With DFT-PBEsol, we obtain for cubic barium titanate (Pm-3m, no. 221) (-1% axial strain in the [111] direction) a calculated minimum vertical band gap of 1.814 eV. In experiments on unstrained BaTiO3 (Pm-3m), the band gap is 3.41 eV (thermal gap from high-temperature equilibrium conductivity (above 600 C), conductivity minimum vs PO2).
Calculations on Sr2WO5 (Pnma, no. 62) (+1% (001) biaxial strain) with DFT-PBE yield a calculated minimum vertical band gap of 2.861 eV. In experiments on unstrained Sr2WO5 (Pna21), the band gap is 4.0 eV (powder, UV-vis diffuse reflectance).
Calculations on hafnium silicate (F-43m, no. 216) with B3LYP yield a calculated minimum vertical band gap of 6.557 eV.
Calculations on CsTlSnF6 (P3m1, no. 156) with MS2 yield a calculated minimum vertical band gap of 5.229 eV.